First-principles data

Sr4Ti3O10 (I4/mmm), In substituting for Sr (9-fold site), 25% In by r2SCAN -> computed max. energy gap near EF 1.151 eV, computed energy gap between occupied and unoccupied states 0.000 eV; vs experiment: Sr4Ti3O10 (I4/mmm): band gap = 3.39 eV (film, 49.3 nm, in the basal plane, ellipsometry and reflectivity)
PtAgBi6 (R-3), neutral Pt-on-Ag antisite, 32-atom cell by PBEsol (remark: doubtful) -> DOS within ~0.4 eV of EF 0.481 states/eV per atom
CuAg₄ (P4/mmm), (110) facet, 8.1 Å thick by SOGGA -> computed band gap 0.0 eV
PdSeI₂ (P-1), (100) facet, 12.3 Å thick by LDA -> computed band gap 0.2 eV
AgAu₂Pd₆ (C2/m), V_Ag⁰ center, 36-atom cell, μi = μi(pure element) by PBEsol -> E_f 1.5 eV
B3 AlAs, (110) facet, 16.1 Å thick by TPSS -> E_vac − E_VBM 5.4 eV; vs experiment: AlAs (F-43m): ionisation energy = 6 eV
HfW3Pd4Si4 (Pm) by r2SCAN -> cell volume per atom 15 Å3/atom
Sn₃HfS₃Se₅ (P3m1), Sn_Se⁰ center (site 3 of 5), 36-atom cell, μi = μi(pure element) by r2SCAN+D3(BJ) (remark: doubtful: it includes the strain energy of another functional's geometry) -> E_f 1.3 eV
Bi₅HfLa₃ (P6₃/mcm), Zr_La center, substituted fraction x = 1/12 by PBEsol -> substitutional energy 2.2 eV
Nb5Se4 (I4/m) by BLYP -> DOS within ~0.2 eV of EF 0.572 states/eV per atom
VCuAl (P4/nmm) by PBEsol -> B0 152 GPa
Al₅InN₅P (Cm) by r2SCAN -> a-axis lattice constant 12.10 angstrom, b-axis lattice constant 3.271 angstrom, c 7.894 angstrom
Nb3Te4 (P63/m), I substituting for Te (6-fold site), 1 in 16 by optB88-vdW -> DOS within ~0.4 eV of EF 0.459 states/eV per atom
black orthorhombic PbCsI₃ by PBEsol -> hole effective mass (harmonic mean over directions) 0.811 m_e
WGeSi (Fmm2), As substituting for Si (site 2 of 3), 1 in 12 by MGGAC -> DOS within ~0.4 eV of EF 0.164 states/eV per atom
FeGa5 (I4/mcm), Pt substituting for Fe, 1 in 8 by PBEsol -> substitutional energy -1.3 eV